DFT results

SevenNet-l3i5 (machine-learned potential) gives a neutral I vacancy (site 1 of 2) in Na2TlBiI6 (R3) (30-atom cell, from the pure elements) an E_f of 1.34 eV.
hybrid DFT (HSE06) predicts that the (1 0 0) facet of monoclinic Na3VBr6 (C2) (13.4 Å film) (remark: doubtful: this k-mesh is coarse for a metal) has an IP of 7.10 eV.
hybrid DFT (HSE06) gives an In-on-Mg substitution (14-fold site) in hexagonal Mg4Zn3 (P6/mmm) (1 in 24) (remark: doubtful: it includes the strain energy of another functional's geometry) a ΔE_sub of 0.15 eV.
DFT (r2SCAN) predicts that In substituting for Mo in Mg2Mo3O8 (P63mc) (1 in 6) has a unit cell dimension a of 5.943 Å, a c-axis lattice parameter of 10.06 Å and a mean dopant–neighbour distance over the 6 closest atoms of 2.127 Å.
DFT-PBEsol predicts that neutral interstitial Sn in rhombohedral ScSnO2 (R-3m) (28-atom cell, from the pure elements) (remark: doubtful) has an E_f of 3.51 eV.
r2SCAN-L gives an Au-on-Si substitution in thortveitite-type yttrium disilicate (1 in 6) (remark: doubtful: it includes the strain energy of another functional's geometry) a ΔE_sub of 11.39 eV.
DFT (r2SCAN) gives ScFeGe (I4/mmm) an average DOS within approximately ±0.2 eV of the Fermi level of 0.357 states/eV per atom, a spin polarisation of the electronic states near the Fermi level of 8.00 % and a maximum local spin moment of 0.887 Bohr magnetons. As measured, ScFeGe (hexagonal Fe2P-type, P-62m) has an ordered moment of 0.53 μB (single crystal, for Fe, 4 K, single-crystal neutron diffraction).
vdW-DF-C09 predicts that the (1 0 0) facet of tetragonal SrPd2InSn (P4/nmm) (9.3 Å film) has an average DOS within approximately ±0.2 eV of the Fermi level of 0.580 states/eV per atom.
N12 gives monoclinic CsCuAs (C2/m) an average DOS within approximately ±0.2 eV of the Fermi level of 0.702 states/eV per atom.
TM predicts that a Nb-on-Cu substitution in tetragonal CZTS (I-42m) (1 in 10) (remark: doubtful: the moment doesn't fit the electron count, so bands are partly filled on this k-mesh) has a cell spin magnetic moment of 0.758 Bohr magnetons and a maximum local spin moment of 0.567 Bohr magnetons.
hybrid DFT (HSE06) gives orthorhombic MgZrCo (Cmcm) (remark: doubtful: it includes the strain energy of another functional's geometry) a heat of formation of -0.03 eV per atom.
DFT-PBEsol gives orthorhombic BaMgO2 (Pnma) (remark: without LO-TO splitting) a highest phonon wavenumber at q = 0 (without LO–TO splitting) of 673 cm-1.